hexagonal IrAlO$_3$ in #194 by hybrid DFT (HSE06) => computed bandgap 3.94 eV
monoclinic Bi$_2$Ge$_2$O$_7$ in #14 by hybrid DFT (HSE06) => computed bandgap 4.77 eV
Li2PtC6 in R-3m by hybrid DFT (HSE06) => computed bandgap 4.57 eV
orthorhombic ReK$_2$N$_3$ in #63 by G0W0 with spin-orbit coupling => computed bandgap 1.84 eV
BiNb3O9 in Pc by hybrid DFT (HSE06) => computed bandgap 4.10 eV
monoclinic Bi$_4$Ta$_{20}$Y$_4$Sb$_7$O$_4$ in #12 by r2SCAN+rVV10 => computed bandgap 0.00 eV
calcite-type scandium borate in #167 by r2SCAN+rVV10 => computed bandgap 4.84 eV
cubic MoTiBa$_2$O$_6$ in #225 by DFT (r2SCAN) => computed bandgap 0.00 eV
γ-SeO2 in Pmc21 by r2SCAN+rVV10 => computed bandgap 4.07 eV
orthorhombic germania in #60 by hybrid DFT (HSE06) => computed bandgap 4.10 eV [lab value: GeO2 (rutile, P42/mnm): band gap = 4.68 eV]
tetragonal BiGa$_2$Sb in #122 by r2SCAN+rVV10 => computed bandgap 0.00 eV
trigonal Mo$_3$Ga$_4$Mn$_2$BeMgO$_{16}$ in #156 by hybrid DFT (HSE06) => computed bandgap 2.23 eV
tetragonal GaCd$_2$KTe$_4$ in #121 by HSE06+D3 => computed bandgap 0.70 eV
orthorhombic antimony(V) sulfide in #40 by DD-RSH-CAM with spin-orbit coupling => computed bandgap 2.14 eV
Cs2TeSe2 in Cmc21 by DD-RSH-CAM with spin-orbit coupling => computed bandgap 2.06 eV
monoclinic HfMgY$_2$O$_6$ in #14 by hybrid DFT (HSE06) => computed bandgap 6.41 eV
tetragonal HgMg$_4$S$_5$ in #87 by hybrid DFT (HSE06) => computed bandgap 1.46 eV
YCl3 in R-3c by QSGW => computed bandgap 8.72 eV
rhombohedral SmKO$_2$ in #166 by hybrid DFT (HSE06) (remark: 4f levels left out) => computed bandgap 5.28 eV
rhombohedral Bi$_4$Te$_5$S in #166 by hybrid DFT (HSE06) => computed bandgap 0.70 eV
Ti3V2O11 in C2/c by r2SCAN+U => computed bandgap 1.89 eV
arsenolite (tetraarsenic hexoxide) by HSE06+D3 => computed bandgap 5.42 eV [lab value: band gap = 4.0 eV (senarmontite type)]
rhombohedral silicon arsenide in #160 by hybrid DFT (HSE06) => computed bandgap 0.88 eV [lab value: SiAs (C2/m): band gap = 1.45 eV (powder, diffuse reflectance)]
Li5AgIn4Al2Te12 in I-4 by hybrid DFT (HSE06) => computed bandgap 2.25 eV